SevenNet-l3i5 (machine-learned potential) gives Ba3TaPb2O9 (P4/mmm, #123) a Voigt–Reuss–Hill shear modulus of 58.79 GPa, a VRH Young's modulus of 148.9 GPa, a second-order elastic constant C11 of 207.9 GPa, a second-order elastic constant C12 of 89.04 GPa, a second-order elastic constant C13 of 54.05 GPa and a second-order elastic constant C33 of 162.7 GPa.

DFT (PBE) predicts that Heusler Ni2CuSn has a volume per atom of 13.4 Å³ per atom. Experimentally, it has a volume of 13.05 Å³/atom (diffraction).

PBE+D3(BJ) gives Mo2V2S7Te (P3m1, #156) (under biaxial strain of +1% in the (0001) plane) an a of 3.221 Å, a cell parameter along the c axis of 23.81 Å, a volumetric mass density of 5.013 g/cm³, a mean NN distance of 2.407 Å, a shortest Mo–X distance (X in the first shell) of 2.383 Å and a longest Mo–X distance (X = first-shell neighbor) of 2.415 Å.

DFT (PBE) predicts that Li5SbO5 (C2/m) (+3% uniaxial strain along [001]) has an effective mass of electrons of 0.52 m_e.

WC gives B2 HfCo (Pm-3m, #221) (remark: not the ground state) a total magnetic moment per atom of 0.22 μB/atom.

LDA (VWN) gives SnBeS2 (Cm) a calculated bandgap energy of 1.20 eV.

DFT (PBEsol) predicts that YAuAl (F-43m, #216) has a mean density of states in a window of roughly ±0.2 eV centred on EF of 1.476 states/eV per atom and an avg. Fermi velocity vF of 2.001 10⁵ m/s.

PBE+D3(BJ) gives RhP4 (Immm, #71) a mean density of states in a window of roughly ±0.2 eV centred on EF of 0.325 states/eV per atom.

DFT (PBE) predicts that Sr4AlSbO8 (C2/m, #12) has an incompressibility of 112 GPa.

DFT (PBE) gives MnFeB8 (P2/m) (-3% uniaxial strain along [001], other dimensions held) a total magnetic moment per atom of 0.04 μB/atom.

DFT (PBEsol) gives ordered Ge0.375Si0.625 (Amm2, #38) (+4.5% biaxial strain parallel to (001), zero out-of-plane strain) a strain energy of 46.66 meV atom⁻¹ and a mean in-plane stress (negative in compression) of 7.278 GPa.

MACE-MPA-0 (machine-learned potential) predicts that Pb2ZrHfO6 (P4mm) has an E − E(P4/mmm) of -32.08 meV atom⁻¹.